When the Mn-Pd-Pb compound Mn2Pd3Pb in Pmmm, orthorhombic is calculated with r²SCAN, the largest atomic moment is 4.17 μB, the magnetisation is 0.00 T, the size of the spin polarisation at Fermi level is 0.00 % and the lead of parallel spins over the best other order is -86 meV per magnetic atom.
We ran r²SCAN on the Mn-Fe-Rh-Hg compound Mn2Fe2Rh5Hg3 in Pmmm, orthorhombic (remark: the magnetic order is undecided) and found that its largest atomic moment is 3.78 μB, its magnetisation is 1.08 T, its size of the spin polarisation at Fermi level is 41 % and its lead of parallel spins over the best other order is 2 meV per magnetic atom.
When Cu6AuO8 in P2/m is calculated with r²SCAN (remark: the magnetic order is undecided), the largest atomic moment is 0.56 μB, the magnetisation is 0.00 T, the size of the spin polarisation at Fermi level is 9 % and the lead of parallel spins over the best other order is -36 meV per magnetic atom.
We ran r²SCAN on the manganese cobalt nickel germanide MnCoNiGe in P21/m, monoclinic and found that its largest atomic moment is 3.54 μB, its magnetisation is 1.32 T, its size of the spin polarisation at Fermi level is 15 % and its lead of parallel spins over the best other order is 4 meV per magnetic atom. Experiment gives MnCoNiGe (alloy, Fm-3m) a saturation moment per atom of 1.025 μB (5 K, magnetisation isotherm to 50 kOe).
We ran r²SCAN on OSb3Y4 in I-42d, tetragonal (remark: the magnetic order is undecided) and found that its largest atomic moment is 0.05 μB, its magnetisation is 0.05 T and its size of the spin polarisation at Fermi level is 19 %.
We ran r²SCAN on the Mn-Ir-Ga compound Mn4Ir6Ga3 in I4/mmm, tetragonal and found that its largest atomic moment is 3.82 μB, its magnetisation is 0.00 T, its size of the spin polarisation at Fermi level is 0.00 % and its lead of parallel spins over the best other order is -18 meV per magnetic atom.
We ran r²SCAN on EuGe39S8Se32 in P1, triclinic (remark: the magnetic order is undecided) and found that its largest atomic moment is 6.84 μB, its magnetisation is 0.04 T and its lead of parallel spins over the best other order is 0.0 meV per magnetic atom.
We ran r²SCAN+U on AlBMnO4 in Pnma, orthorhombic and found that its largest atomic moment is 4.21 μB, its magnetisation is 0.00 T and its lead of parallel spins over the best other order is -13 meV per magnetic atom.